Calculated properties

We ran PET-OMat-S (machine-learned potential) on HfZrNb4N6 (C2/m) and found that its average volume per atom is 11.4 Å3/atom.
When LiBiF4 (R-3m) is calculated with PET-MAD-S 1.6+D3(BJ) (machine-learned potential), the average volume per atom is 13.4 Å3/atom. Experiment gives LiBiF4 (I41/a) a volume of 13.25 Å³/atom (diffraction).
We ran DFT-r2SCAN on tetragonal CrMnS₂ (P4/mmm) (remark: doubtful) and found that its average volume per atom is 17.1 Å3/atom.
When cubic O₃TiV (Pm-3m) (at 4 gigapascals) is calculated with PBE+rVV10L, the average volume per atom is 11.0 Å3/atom.
When trigonal AlGaIn₂O₄ (P-3m1) is calculated with DFT-PBE, the average volume per atom is 12.7 Å3/atom.
We ran MACE-MPA-0 (machine-learned potential) on monoclinic AlBGa₄Sb₆ (Cm) and found that its average volume per atom is 27.7 Å3/atom.
We ran DFT (LDA) on trigonal Mo₂Re₂SSe₇ (P3m1) and found that its average volume per atom is 18.9 Å3/atom.
When trigonal GaInN₂ (P3m1) is calculated with DFT-r2SCAN, the average volume per atom is 13.5 Å3/atom.
We ran PET-OMAD-S (machine-learned potential) on klockmannite CuSe (P63/mmc) (-1.2% biaxial strain in the (0001) plane) and found that its average volume per atom is 19.0 Å3/atom. Experiment gives unstrained CuSe (P63/mmc) a volume of 19.31 Å³/atom (diffraction).
When hexagonal AlBaSi (P-6m2) is calculated with AM05, the average volume per atom is 27.0 Å3/atom.
We ran PET-OMat-S (machine-learned potential) on monoclinic Co₃Ge₂NiSi₂ (Pm) and found that its average volume per atom is 12.6 Å3/atom.
When Rb6ClBr5 (C2/m) is calculated with MACE-MPA-0 (machine-learned potential), the average volume per atom is 36.0 Å3/atom.
We ran rev-vdW-DF2 on Ge2SbGaTe5 (P3m1) and found that its average volume per atom is 28.4 Å3/atom.
When cubic perovskite KNiF3 (Pm-3m) (-0.75% biaxial strain in the (001) plane) is calculated with DFT-r2SCAN (remark: not the ground state), the average volume per atom is 12.7 Å3/atom.
We ran DFT-r2SCAN on orthorhombic Cu2GeSe3 (Imm2) (+1% biaxial strain in the (001) plane) and found that its average volume per atom is 21.7 Å3/atom. Experimentally, unstrained Cu2GeSe3 (Cc) has a volume of 21.48 Å³/atom (293 K, diffraction).
We ran AM05 on PbCdSeTe (R3m) and found that its average volume per atom is 27.9 Å3/atom.
When rutile TiO2 (P42/mnm) is calculated with DFT-PBE, the average volume per atom is 10.7 Å3/atom. In the lab, it shows a volume of 10.40 Å³/atom (diffraction).
When FeB-type PtY ([001] axis strained uniaxially by +2.4%) is calculated with PET-MAD-S 1.6 (machine-learned potential), the average volume per atom is 22.2 Å3/atom.
We ran DFT-PBE on monoclinic Ge₆Si₅Sn (Cm) ([100] axis strained uniaxially by -1.2%) and found that its average volume per atom is 23.0 Å3/atom.
We ran WC on monoclinic InN₆Sc₅ (C2/m) (biaxial ε∥ = +1%, (100) plane) and found that its average volume per atom is 11.6 Å3/atom.
We ran MACE-MPA-0 (machine-learned potential) on tetragonal CdO₄S (I-4) and found that its average volume per atom is 19.0 Å3/atom. Measurements on CdO4S (Pmn21) find a volume of 12.12 Å³/atom (diffraction).
When monoclinic C₆Ta₄TiW (C2/m) (biaxial ε∥ = +1.2%, (100) plane) is calculated with PET-MAD-S 1.6 (machine-learned potential), the average volume per atom is 10.9 Å3/atom.
We ran DFT (LDA) on HfSSe (P3m1) and found that its average volume per atom is 21.9 Å3/atom.
We ran DFT-PBEsol on orthorhombic AlGa₆Sb₇ (Imm2) (at 3 gigapascals) and found that its average volume per atom is 27.2 Å3/atom.